{"formula": "tetragonal S2MoO9", "sg": "P4/mmm", "xc": "PET-MAD-S 1.6 (machine-learned potential)", "atomic volume [Å³ per atom]": 11.1}
{"formula": "diamond cubic elemental silicon", "sg": "Fd-3m", "measured": "volume 20.02 Å³/atom (diffraction)", "xc": "rSCAN", "atomic volume [Å³ per atom]": 20.1}